At the r2SCAN+U level, Li7Co3O8(O2) (space group C2/m) shows an E_form of -1.6 eV/atom. According to r²SCAN, PaGeTe (space group I4/mmm) has an E_form of -0.8 eV/atom. According to GGA-PBE, LiScAsH (space group P-6m2) has an atomic volume of 13 Å^3/atom. According to DD-r2SCANH, cubic K2LiAlF6 has a minimum direct energy gap less the fundamental gap with the dielectric-dependent hybrid DD-r²SCANH of 0.00 eV. According to r2SCAN+rVV10, CsNaPdBi2 (space group Cmcm) has an atomic volume of 33 Å^3/atom. According to r²SCAN, Np3Ir2Ga9 (space group Immm) has an E_form of -0.6 eV/atom. At the GGA-PBEsol level, Bi2HgF8 (space group R-3m) shows an E_form of -2.1 eV/atom. In experiments on Tl2CdGeTe4 (I-42m), the volume is 31.08 Å³/atom (175 K, diffraction). According to HSEsol, Tl2CdGeTe4 (space group I-42m) has an atomic volume of 31 Å^3/atom. According to r²SCAN, LaCrN2 (space group P4/nmm) has a magnetic moment per atom of 0.0 μB per atom. At the r²SCAN level, Be2CoMnO4 (space group I-4) shows an atomic volume of 9 Å^3/atom. At the r²SCAN level, Mg(CO2)(SO4) (space group Imm2) shows a calculated direct band gap of 5.84 eV. At the r²SCAN level, Li5DyS4 (space group R-3m) shows a density of 2.99 g/cm³ and an E_hull (compound itself excluded from the hull) of 45 meV atom⁻¹. At the r2SCAN linear response, mean field level, VPSe3 (vanadium phosphorus triselenide) (space group R-3) shows a mean-field T_N from linear-response exchange constants of 635 K. At the r2SCANh level, La3CuSnS7 (space group P63) shows a magnetic moment per atom of 0.0 μB per atom. At the r2SCAN+U level, Cs2MnVF6 (space group P4/mmm) shows an E_form of -3.0 eV/atom. At the GGA-PBEsol level, Li5Pt2H12 (space group R-3m) shows an E_form of -0.4 eV/atom. According to r2SCAN+rVV10, Au3RhCl6 (space group C2/m) has an E_form of -0.6 eV/atom. At the r2SCAN+U level, Rb2NaMnCl6 (space group P21/c) shows a maximum local magnetic moment of 3.80 Bohr magnetons, a magnetisation μ0M of 0.17 T and an energy by which FM order is favored over the best competing order of 5 meV per magnetic atom. At the r2SCAN+rVV10 level, PdPt2S6 (space group P-31m) shows a density of 6.88 g/cm³, an E_hull (compound itself excluded from the hull) of 32 meV atom⁻¹ and a cohesive energy of 4.28 eV/atom. At the r²SCAN level, GdZn2 (space group Imma) shows a magnetic moment per atom of 2.6 μB per atom. At the r²SCAN level, Li4ZnIrO6 (space group C2) shows a maximum local magnetic moment of 1.14 Bohr magnetons, a magnetisation μ0M of 0.00 T and an energy by which FM order is favored over the best competing order of -42 meV per magnetic atom. According to LDA, TaCoP (space group Pnma) has a density of 12.39 g/cm³ and a DOS at EF of 0.66 per eV per atom. According to r²SCAN, WMnB (space group P-62m) has a maximum local magnetic moment of 1.91 Bohr magnetons, a magnetisation μ0M of 0.12 T, a Fermi-level spin polarization magnitude of 18 % and an energy by which FM order is favored over the best competing order of -107 meV per magnetic atom. According to a fit to the RPA's screening (on r2SCAN's bands), Na2PtH4 (space group I4/mmm) has a screening parameter of 1.17 Å⁻¹. At the diffusion Monte Carlo on cohesion (with LDA's fixed nodes, against r2SCAN+rVV10) level, Be3As2 (beryllium arsenide) (space group P42/nmc) shows a change in cohesive energy on going from DFT to diffusion QMC of -0.40 eV/atom. According to r2SCAN+rVV10, ZnNiS2 (space group Pc) has a magnetic moment per atom of 0.0 μB per atom. At the r²SCAN level, Na2MgSiO4 (space group Pc) shows a density of 2.68 g/cm³, an E_hull (compound itself excluded from the hull) of -9 meV atom⁻¹ and a cohesive energy of 5.16 eV/atom. According to r2SCAN+rVV10, LaBi2O4Br (space group P4/mmm) has an E_form of -2.2 eV/atom. According to GGA-PBE, LaWN3 (lanthanum tungsten nitride) (space group R-3c) (non-spin-polarized) has a bulk elastic modulus of 229 GPa. In experiments on NaSbS2 (C2/c), the optical gap is 1.73 eV (at room temperature, by diffuse reflectance, on a powder). At the GGA-PBE level, monoclinic sodium metathioantimonite shows a calculated bandgap of 0.9 eV. At the PBEsol+DMFT at 600 K level, KMnCl3 (potassium manganese trichloride) (space group Pm-3m) shows a share of the density of states projected onto magnetic ions at the poorer edge of that gap of 32 %. At the HSE06 level, HoAgSe2 (space group R-3m) (remark: 4f levels left out) shows a calculated bandgap of 2.4 eV.